Task: estimate the r²SCAN result for SrCa3O4 in Pm-3m.
Answer: volume 14.7 Å^3/atom

Task: estimate the HSE12 result for ReMn₂Ga in Fm-3m.
Answer: arithmetic mean of the Voigt and Reuss shear moduli 163.0 GPa, Hill-averaged Young's modulus 411.9 GPa, second-order elastic constant C11 484.8 GPa, second-order elastic constant C12 193.0 GPa, second-order elastic constant C44 175.5 GPa and Hill-averaged Poisson ratio 0.264

Q: What does r²SCAN give for V2MoTi in Immm?
A: The cell parameter a is 4.358 angstrom, the b-axis length is 4.353 angstrom, the cell parameter along the c axis is 6.156 angstrom, the mass density is 6.989 g cm⁻³, the ⟨dNN⟩ is 2.665 angstrom and the average distance between Ti and its 8 nearest neighbours is 2.666 angstrom.

Q: What does mBEEF give for ordered Ga₀.₅Al₀.₅N in R-3m?
A: The volume is 8.7 Å^3/atom.

Q: What does r²SCAN give for Cu₂HgGeTe₃Se in Cm?
A: The volume is 27.3 Å^3/atom.

Task: estimate the r²SCAN result for BaGeO₃ in R-3 (biaxially strained by +1% in the (11-20) plane).
Answer: lowest zone-centre optic mode frequency (negative when imaginary) 87.84 cm⁻¹, average ε∞ 3.841 and polarization-averaged long-wavelength refractive index 1.960
Experiment gives unstrained BaGeO3 (hexagonal) a refractive index of 1.678 (at 589 nm, least principal value).

Task: estimate the r²SCAN result for ordered AlZr₀.₅Ti₀.₅ in P4mm.
Answer: ΔHf -0.21 eV atom⁻¹

Task: estimate the HSE06 result for Ta₂WMoC₂ in Pm (remark: doubtful: it includes the strain energy of another functional's geometry).
Answer: ΔHf -0.43 eV atom⁻¹

Task: estimate the mBJ result for BaSrMnWO₆ in F-43m.
Answer: magnetic moment per atom 0.50 μ_B/atom

Task: estimate the HISS result for Ga5Al2As4Sb3 in R3m.
Answer: computed smallest direct gap 0.631 eV and hole effective mass (harmonic mean over directions) 0.192 m_0

Task: estimate the r2SCAN+D3(BJ)-ATM result for FrCs3Br4 in Cmmm (-2.25% biaxial strain in the (010) plane, other dimensions held).
Answer: E_strain 6.014 meV atom⁻¹ and mean in-plane normal stress in the tension-positive convention -0.946 GPa

Q: What does r²SCAN give for GdRu2 in Fd-3m (remark: not the ground state; doubtful)?
A: The volume is 17.8 Å^3/atom.

Task: estimate the DD-PBE0 result for Cu₂ZnBr₄ in I-42m.
Answer: computed smallest direct gap 3.466 eV

Q: What does BLYP give for Mg₃BeO₄ in P6₃mc?
A: The hole effective mass (harmonic mean over directions) is 1.163 m_0.

Task: estimate the rVV10 result for In₄Sb₂S₃ in P-3m1.
Answer: lowest zone-centre optic mode frequency (negative when imaginary) 19.61 cm⁻¹

Q: What does GGA-PBEsol give for Rh3PtAl4 in Pmmm?
A: The electronic density of states near the Fermi level (within about 0.2 eV) is 0.257 states/eV per atom, the arithmetic mean of the Voigt and Reuss shear moduli is 99.37 GPa, the Hill-averaged Young's modulus is 257.4 GPa, the Hill-averaged Poisson ratio is 0.295, the longitudinal sound velocity vl (polycrystalline) is 6.019 km/s and the shear sound speed (polycrystalline) is 3.244 km/s.

Task: estimate the HSE06 result for Sc₆SiGeC₂ in Fm-3m (biaxially strained by +1.6% in the (001) plane).
Answer: computed Eg 0.00 eV

Q: What does HSE06 give for α-BiFeO₃ (biaxially strained by -2% in the (0001) plane) (remark: without LO-TO splitting)?
A: The top zone-centre optical mode is 700 cm⁻¹.
In the lab, unstrained BiFeO3 (rhombohedral R3c) shows a highest zone-centre phonon of 525 cm⁻¹ (bulk sample, E mode, Raman spectroscopy).

Task: estimate the LDA result for Cs₂Na₂HgAs₂ in R-3m.
Answer: second-order elastic constant C11 28.35 GPa, second-order elastic constant C12 11.88 GPa, second-order elastic constant C13 15.10 GPa, second-order elastic constant C33 38.12 GPa and second-order elastic constant C44 0.48 GPa

Task: estimate the r²SCAN result for orthorhombic LaScO₃ in Pnma (biaxially strained by +1.6% in the (001) plane).
Answer: volume 13.6 Å^3/atom
Experimentally, unstrained LaScO3 (Pnma) has a volume of 13.31 Å³/atom (diffraction).

Q: What does r²SCAN give for MnHgS2 in Pmc21 (remark: not the ground state; without LO-TO splitting)?
A: The top zone-centre optical mode is 301 cm⁻¹.

Q: What does HSE06 give for TlSbTeO6 in P312 (-1% biaxial strain in the (0001) plane)?
A: The computed Eg is 3.10 eV.

Q: What does GGA-PBEsol give for Ag₄SnSb in P4/mmm (remark: without LO-TO splitting)?
A: The top zone-centre optical mode is 147 cm⁻¹.

Q: What does r2SCAN+D3(BJ)-ATM give for Ba₃Lu₂S₆ in I4/mmm?
A: The ΔHf is -2.44 eV atom⁻¹.

Q: What does r2SCAN+rVV10 give for ZrRu₄Ga₃ in P4/mmm?
A: The electronic density of states near the Fermi level (within about 0.2 eV) is 0.728 states/eV per atom.

Task: estimate the PET-OMat-S (machine-learned potential) result for CaHfSb in P4/nmm.
Answer: second-order elastic constant C44 33.35 GPa, Hill-averaged Poisson ratio 0.267, longitudinal sound velocity vl (polycrystalline) 3.845 km/s, shear sound speed (polycrystalline) 2.168 km/s and θD from elastic constants 241.2 K

Q: What does HSE06 give for ZnY2ScC in P4/mmm?
A: The computed Eg is 0.00 eV.

Task: estimate the HSE06 result for NbMo2 in Cmcm (at 2 GPa) (remark: without LO-TO splitting).
Answer: top zone-centre optical mode 275 cm⁻¹

Q: What does HLE16 give for BaSnF₆ in R-3m?
A: The computed Eg is 6.29 eV.

Q: What does LDA give for Cs2VI3F in Immm?
A: The electronic density of states near the Fermi level (within about 0.2 eV) is 0.472 states/eV per atom, the spin polarization P close to the Fermi level is 100 % and the maximum atom-resolved spin moment is 2.615 μ_B.

Task: estimate the r²SCAN result for Y₂MgAl in P4/mmm (keeping the Y₂ZnAl lattice).
Answer: intrinsic resistivity at 300 K 39.9 μΩ cm

Task: estimate the WC result for Ca₄BiSeSI in I-4m2.
Answer: electron effective mass m* 0.30 m_0